Simulation summary

GGA-PBEsol run on SnHfSi2O8 in C2/m, #12 finished: hole mass (harmonic mean over directions) = 1.497 m_e, shear modulus (Hill average) = 132.2 GPa, Young's modulus (Hill average) = 337.0 GPa, Poisson's ratio (Hill average) = 0.275, longitudinal speed of sound in a polycrystal = 8.004 km/s
SevenNet-0 (machine-learned potential) run on Ta2NbRe in Fm-3m, #225 finished: volume = 17.2 Å³ per atom
HISS run on RhAlCu6 in P4/mmm, #123 finished: computed band gap = 0.00 eV
HSEsol run on LuRuZn2 in I4/mmm, #139 finished: density of states within about 0.2 eV of the Fermi level = 0.289 states/eV per atom, mean Fermi velocity = 7.692 10⁵ m/s
vdW-DF2 run on Fe2Co in Cmmm, #65 finished: density of states within about 0.2 eV of the Fermi level = 0.480 states/eV per atom, spin polarisation near the Fermi level = -30.75 %, largest spin moment on one atom = 2.691 μB
GGA-PBEsol run on BaAg2Si2 in I4/mmm, #139 finished: density of states within about 0.2 eV of the Fermi level = 0.366 states/eV per atom, shear modulus (Hill average) = 43.41 GPa, Young's modulus (Hill average) = 110.0 GPa, elastic constant C11 = 129.2 GPa, elastic constant C12 = 40.74 GPa, elastic constant C13 = 60.12 GPa
PBEsol+SOC run on Pb2Fe2OS2F2 in I4/mmm, #139, at a pressure of 6 GPa finished: net moment = 0.81 μB per atom
MS-PBEl run on La3CuO6 in P2/m, #10 finished: energy of formation = -2.73 eV per atom
r2SCAN+SOC run on RaSnCl5F in Cm, #8 (remark: doubtful: the cell and its end members may not have kept one structure) finished: energy of mixing from RaSnF6 and RaSnCl6 in the R-3 structure = 3.033 meV/atom
r²SCAN run on In3NPAs in P3m1, #156, at a pressure of 4 GPa finished: density of states within about 0.2 eV of the Fermi level = 0.095 states/eV per atom
HSE06+D3 run on Mg2Al2Se3Te2 in P-3m1 finished: computed band gap = 2.65 eV
rVV10 run on Hg5S3Te2 in I-4m2, #119 finished: energy of formation = -0.10 eV per atom
r²SCAN run on KCuH2 in C2/m finished: volume = 15.7 Å³ per atom
GGA-PBEsol run on LaCo2B2 in I4/mmm, #139, -2% biaxial strain parallel to (001) finished: resistivity times mean free path, ρλ (along c) = 10.34 10⁻¹⁶ Ω m², energy relative to the unstrained cell = 10.77 meV/atom, mean in-plane stress, positive in tension = -6.636 GPa
r²SCAN run on Hf4PtPd in P4/mmm, #123 finished: volume = 19.3 Å³ per atom
optPBE-vdW run on chloromagnesite (MgCl2) finished: volume = 22.9 Å³ per atom [expt.: volume 21.88 Å³/atom (diffraction)]